Simulation summary

| Compound | Symmetry | Case | Theory | Remark | Result | experimental value |
|---|---|---|---|---|---|---|
| GST124 | R3m, rhombohedral | Si_Te (next to 6 Sb), 1/28 substitution | HSE06 | doubtful | calculated largest Eg near the Fermi energy 0.384 eV | - |
| zinc-blende magnesium telluride | - | Zr_Mg, 1/16 substitution | PBEsol0 | - | calculated largest Eg near the Fermi energy 2.080 eV; calculated ε(lowest unoccupied) − ε(highest occupied) 1.851 eV; total spin magnetic moment of the cell 2 μB; maximum local spin moment 1.185 μB | undoped MgTe (F-43m): band gap 3.67 eV (2 K) |